[DFT (r2SCAN)] magnesium fluorozirconate (MgZrF₆) (R-3): computed direct band gap = 7.68 eV
[hybrid DFT (HSE06)] manganic fluoride (MnF₃) (C2/c): computed direct band gap = 2.37 eV, mass density = 3.41 g cm⁻³ [observed: density = 3.701 g/cm³ (monoclinic, VF3 type, powder, 291 K, X-ray diffraction)]
[DFT (r2SCAN)] PbCuF₆ (P-1): computed direct band gap = 0.76 eV
[DFT (r2SCAN)] KCdP (P4/nmm): computed direct band gap = 1.05 eV
[hybrid DFT (HSE06)] KSr2LaTe4 (P21/m): computed direct band gap = 1.30 eV
[DFT (r2SCAN)] lithium zinc thiophosphate (LiZnPS₄) (I-4): computed direct band gap = 3.50 eV
[HSE06+D3] sodium bismuth disulfide (NaBiS₂) (C2/c): computed direct band gap = 1.30 eV, mass density = 5.49 g cm⁻³, signed distance to the hull of all other phases (positive above) = 15 meV per atom [observed: NaBiS2 (alloy, Fm-3m): band gap = 1.4 eV (nanostructure, optical absorption)]
[hybrid DFT (HSE06)] Cs₄AgCl₅ (Amm2): computed direct band gap = 4.58 eV
[hybrid DFT (HSE06)] KAuTe (Pmma): computed direct band gap = 2.17 eV
[hybrid DFT (HSE06)] NaAlC (Pnma): computed direct band gap = 3.19 eV, mass density = 2.91 g cm⁻³
[DFT (PBE)] LiMnF4 (P21/c): computed direct band gap = 1.28 eV
[hybrid DFT (HSE06)] RbInH2 (Pmma): computed direct band gap = 1.33 eV
[r2SCAN+U] CsKVF₇ (Pmmn): computed direct band gap = 2.73 eV
[r2SCAN+U] CoCrO3 (R3c): computed direct band gap = 1.59 eV
[hybrid DFT (HSE06)] Li₃La₃Sb₄ (I-43d): computed direct band gap = 0.59 eV
[DFT (r2SCAN)] GdTh₂O₅F (P-3m1): computed direct band gap = 4.62 eV
[hybrid DFT (HSE06)] Tl₃Hf₂O₄F₃ (I4/mmm): computed direct band gap = 3.96 eV
[hybrid DFT (HSE06)] CsAgMnO₃ (P2₁/m): computed direct band gap = 3.30 eV, mass density = 5.48 g cm⁻³
[hybrid DFT (HSE06)] NaH₂BCO₅ (P2₁): computed direct band gap = 7.84 eV
[HSE06+D3] K2LaBiTe4 (P2/m): computed direct band gap = 2.32 eV, mass density = 5.47 g cm⁻³, signed distance to the hull of all other phases (positive above) = 10 meV per atom
[r2SCAN+rVV10] MgScReO₆ (P-1): computed direct band gap = 3.95 eV
[hybrid DFT (HSE06)] copper iron disulfide (CuFeS₂) (Cm): computed direct band gap = 1.24 eV [observed: CuFeS2 (I-42d): smallest direct gap = 0.76 eV (film, spectroscopic ellipsometry)]
[DFT (r2SCAN)] In₂Ti₃TeO₁₂ (C2): computed direct band gap = 3.00 eV
[hybrid DFT (HSE06)] NaVWO₆ (P3): computed direct band gap = 4.49 eV
[hybrid DFT (HSE06)] sodium tetraselenophosphate (Na₃PSe₄) (P-42₁c): computed direct band gap = 2.09 eV
[hybrid DFT (HSE06)] ZrRuTe (F-43m): computed direct band gap = 1.75 eV
[hybrid DFT (HSE06)] BiIrF6 (R-3): computed direct band gap = 3.81 eV
[DFT (r2SCAN)] Na2ZnTiO4 (C2221): computed direct band gap = 4.13 eV
[hybrid DFT (HSE06)] K2SbCl6 (P-1): computed direct band gap = 0.88 eV
[hybrid DFT (HSE06)] Li2MoO4 (I-4): computed direct band gap = 5.88 eV
[r2SCAN+U] CdFeCl₄ (P-42c): computed direct band gap = 2.88 eV
[hybrid DFT (HSE06)] Li₂PbGeS₄ (I-42m): computed direct band gap = 3.10 eV